DFT results

formula; space group; system; method; remark; result; experimental value
simple hexagonal Si; P6/mmm; started as P6/mmm; r2SCAN meta-GGA; -; D(E) averaged from about 0.4 eV below to about 0.4 eV above EF 0.350 states/eV per atom; -
Zr4NiPtGe2Si2; No. 8; -; DFT (PBEsol); -; ΔEf -1.00 eV atom⁻¹; -
C10H15N3O8; No. 1; -; SevenNet-l3i5+D3(BJ) (machine-learned potential); -; V/N 8.5 Å3/atom; volume 8.78 Å³/atom (291 K, diffraction)
TiPdSi; No. 62; -; HSEsol; -; bulk modulus K 195 GPa; -
CaCoO2; P4/mmm; at 4 GPa; PBEsol+DMFT; -; "largest lasting magnetic moment of any d shell in the paramagnetic regime 2.795 μB; maximum short-time (τ = 0) d-shell moment 2.847 μB"; -
Rb3K2LiBi2; No. 166; -; PET-OMat-S+D3(BJ) (machine-learned potential); without LO-TO splitting; highest-frequency Γ mode without LO–TO splitting 442 cm-1; -
Ta2Co6B; Fm-3m; spins ferromagnetic; WC; doubtful: differences from other cells or methods may come from unequal k-meshes, smearings or other settings; magnetization M 0.04 Bohr magnetons per atom; -
Ta2Ga3; No. 2; -; r2SCAN-L; -; V/N 16.4 Å3/atom; -
BaMg2Si2O7; No. 15; uniaxial strain ∥ [100]: -2%; r2SCAN meta-GGA; -; "energy difference ΔE with respect to the unstrained lattice 1.294 meV/atom; uniaxial normal stress (compression negative) -1.605 GPa"; -
TiVCrN3; No. 156; -; SCAN; -; calculated bandgap 0.00 eV; -
Hf2ZrTiO8; No. 111; biaxially strained by +1% in the (001) plane, cell otherwise fixed; DFT (PBEsol); without LO-TO splitting; highest-frequency Γ mode without LO–TO splitting 718 cm-1; -
C16H10HgN4O2; No. 2; at 1 GPa; rVV10; -; calculated bandgap 1.66 eV; -
Pd4Cu5; Immm; -; DFT (PBEsol); -; θD^el 334.5 K; -
Zn2In2S5; No. 160; -1.5% (11-20) biaxial strain; rev-vdW-DF2; -; "energy difference ΔE with respect to the unstrained lattice 3.182 meV/atom; mean in-plane stress (negative in compression) -1.426 GPa"; -
C12H12N2Te2; P-1; +3% uniaxial strain along [001]; HSE06+D3(BJ); -; electron effective mass 1.03 m_0; -
In4SiS4; No. 9; -; PET-OMat-S (machine-learned potential); doubtful: it relaxed to a cell whose proportions differ from the given one's by over 8%; V/N 27.6 Å3/atom; -